Calculated properties

crystal & symmetry & system & functional & result & experiment \\
\hline
2H-silver aluminate & - & - & HSE06@PBE & calculated E$_g$ (direct) 4.302 eV & - \\
CdCl2 & R-3m & +2% biaxial strain in the (0001) plane & HSE06@PBE & calculated energy band gap 4.6 eV & unstrained CdCl2 (R-3m): band gap 6.4 eV (single crystal, near-normal-incidence reflectance) \\